DFT results

HSE predicts that a neutral O vacancy (site 8 of 8) in HfTi2VO8 (Pm) (24-atom cell) (remark: doubtful) has a theoretical widest gap near the Fermi level of 1.633 eV.
B3LYP predicts that a substitutional Co impurity at the Cr site in tetragonal Cr4AlCuS8 (I-4m2) (on 1 of 8 sublattice sites) has a theoretical widest gap near the Fermi level of 2.005 eV, a theoretical gap between filled and empty levels of 2.005 eV, a net spin moment of the cell of 21 μB and a largest spin moment on one atom of 2.791 μB.
GGA-PBEsol gives a substitutional Si impurity at the Ga site in tetragonal Al2Ga2PAs3 (P-4m2) (biaxially strained by +0.5% in the ordered crystal's own (001) plane, 1 out of 8) a theoretical widest gap near the Fermi level of 1.071 eV and a theoretical gap between filled and empty levels of 0.000 eV.
GGA-PBE gives CsBC7 (Amm2) a theoretical widest gap near the Fermi level of 0.429 eV and a theoretical gap between filled and empty levels of 0.429 eV.
PBE+D3(BJ) predicts that a neutral vacant Cl site in alpha-magnesium dichloride (R-3m) (36 atoms per supercell) has a theoretical widest gap near the Fermi level of 3.289 eV and a theoretical gap between filled and empty levels of 1.014 eV. When undoped MgCl2 (R-3m) is measured, the band gap is 9.2 eV.
HSE predicts that rhombohedral TiSnPb2O6 (R3m) has a theoretical widest gap near the Fermi level of 3.911 eV and a theoretical gap between filled and empty levels of 3.911 eV.
revPBE gives orthorhombic SnGeSi2O8 (Cmm2) a theoretical widest gap near the Fermi level of 2.163 eV and a theoretical gap between filled and empty levels of 2.163 eV.
mBJ predicts that a neutral H interstitial in In6P5As (C222) (24-atom cell) has a theoretical widest gap near the Fermi level of 1.336 eV and a theoretical gap between filled and empty levels of 0.000 eV.
LDA+U predicts that a substitutional Sn impurity at the Sc site in rhombohedral BiScO3 (R3c) (on 1 of 6 sublattice sites) has a theoretical widest gap near the Fermi level of 2.856 eV and a theoretical gap between filled and empty levels of 0.000 eV.
r²SCAN gives a neutral vacant Ge site (site 1 of 2) in a sheet of GeAsSe (24 atoms per supercell) a theoretical widest gap near the Fermi level of 0.873 eV and a theoretical gap between filled and empty levels of 0.873 eV.
B3LYP predicts that a substitutional In impurity at the Ba site in cubic TaGaBa2O6 (Fm-3m) (on 1 of 8 sublattice sites) has a theoretical widest gap near the Fermi level of 2.797 eV, a theoretical gap between filled and empty levels of 1.341 eV, a net spin moment of the cell of 0.988 μB and a largest spin moment on one atom of 0.513 μB.
BLYP predicts that antiperovskite Na3OCl has a theoretical widest gap near the Fermi level of 2.485 eV and a theoretical gap between filled and empty levels of 2.485 eV.
GGA-PBEsol predicts that a two-dimensional structure of B6C3SeS2 has a theoretical widest gap near the Fermi level of 1.119 eV and a theoretical gap between filled and empty levels of 1.119 eV.
HSE06@PBE predicts that GeSi2 (P1) has a theoretical widest gap near the Fermi level of 0.983 eV and a theoretical gap between filled and empty levels of 0.983 eV.
GGA-PBEsol gives rhombohedral AlGaN2 (R-3m) a theoretical widest gap near the Fermi level of 2.086 eV and a theoretical gap between filled and empty levels of 2.086 eV.
AM05 predicts that a neutral vacant Al site (site 1 of 2) in triclinic AlGa2As3 (P1) (24 atoms per supercell) has a theoretical widest gap near the Fermi level of 0.240 eV and a theoretical gap between filled and empty levels of 0.000 eV.
r²SCAN gives a substitutional Sc impurity at the In site in trigonal AlInN2 (P3m1) (on 1 of 9 sublattice sites) a theoretical widest gap near the Fermi level of 1.618 eV and a theoretical gap between filled and empty levels of 1.618 eV. In the lab, Al0.5In0.5N (alloy, wurtzite, P63mc) shows an optical gap of 2.56 eV (film, sputtered on sapphire, degenerate n-type 10^20-10^21 cm-3, Burstein-Moss shifted).
GGA-PBEsol gives a substitutional Ba impurity at the K site (10-fold site) in tetragonal ZnK3H5 (I4/mcm) (on 1 of 12 sublattice sites) a theoretical widest gap near the Fermi level of 3.030 eV and a theoretical gap between filled and empty levels of 0.000 eV.
HSE06@PBE predicts that ferroelectric LiNbO3 (R3c) has a theoretical widest gap near the Fermi level of 5.484 eV and a theoretical gap between filled and empty levels of 5.484 eV. In experiments on LiNbO3 (R3c), the band gap is 3.95 eV (optical absorption).
GGA-PBEsol gives a neutral vacant O site in alpha-aluminium oxide (40 atoms per supercell) a theoretical widest gap near the Fermi level of 3.867 eV and a theoretical gap between filled and empty levels of 3.867 eV. Measurements on undoped Al2O3 (α, R-3c) find a band gap of 8.8 eV (direct).
rev-vdW-DF2 gives trigonal MoSeTe (P-3m1) a theoretical widest gap near the Fermi level of 0.427 eV and a theoretical gap between filled and empty levels of 0.427 eV.
PBE+D3 predicts that cubic aluminum nitride (F-43m) has a theoretical widest gap near the Fermi level of 3.320 eV and a theoretical gap between filled and empty levels of 3.320 eV. When it is measured, the band gap is 5.34 eV (zinc blende, indirect).
HSE predicts that cuprite (dicopper oxide) has a theoretical widest gap near the Fermi level of 2.125 eV and a theoretical gap between filled and empty levels of 2.125 eV. In the lab, it shows a band gap of 2.1 eV (298 K).
HSE gives a neutral O vacancy (site 3 of 4) in Ge3SiO8 (C2) (24-atom cell) a theoretical widest gap near the Fermi level of 5.634 eV and a theoretical gap between filled and empty levels of 5.634 eV.
WC predicts that P substituting for O in alpha-LiAlO2 (R-3m) (under -0.75% of biaxial strain in the (0001) plane ({111} on the underlying cubic axes), 1 in 14) has a theoretical widest gap near the Fermi level of 4.197 eV and a theoretical gap between filled and empty levels of 0.000 eV.
r²SCAN predicts that a substitutional I impurity at the S site in 2H-molybdenum(IV) sulfide (dopant: I, 6.25%) has a theoretical widest gap near the Fermi level of 0.514 eV and a theoretical gap between filled and empty levels of 0.000 eV.
GGA-PBEsol predicts that rhombohedral zinc(II) oxide (R3m) (at a (111) biaxial strain of +1%) has a theoretical widest gap near the Fermi level of 0.482 eV and a theoretical gap between filled and empty levels of 0.482 eV. When unstrained ZnO (P63mc) is measured, the band gap is 3.2 eV (bulk).
GGA-PBE predicts that trigonal AlGa2In3P6 (P3m1) has a theoretical widest gap near the Fermi level of 0.724 eV and a theoretical gap between filled and empty levels of 0.724 eV.
HSE06@PBE predicts that a neutral Ga-on-Al antisite in GaAlS3 (C2/m) (30-atom cell) has a theoretical widest gap near the Fermi level of 2.311 eV and a theoretical gap between filled and empty levels of 2.311 eV.
r²SCAN+D3(BJ) predicts that rhombohedral In7PAs6 (R3) has a theoretical widest gap near the Fermi level of 0.215 eV and a theoretical gap between filled and empty levels of 0.215 eV.
HSE predicts that a neutral vacant N site (site 6 of 8) in monoclinic Al3GaN4 (Cm) (32 atoms per supercell) has a theoretical widest gap near the Fermi level of 2.833 eV and a theoretical gap between filled and empty levels of 0.000 eV. In experiments on Al0.75Ga0.25N (alloy, wurtzite, P63mc), the band gap is 5.25 eV (film, 300 K, deep-UV photoluminescence).
HSE06@PBE gives monoclinic cadmium(II) chloride (C2/m) a theoretical widest gap near the Fermi level of 4.696 eV and a theoretical gap between filled and empty levels of 4.696 eV. As measured, CdCl2 (phase not stated) has a band gap of 6.7 eV (35 K, approximate, onset of interband transition above exciton peak, reflectance).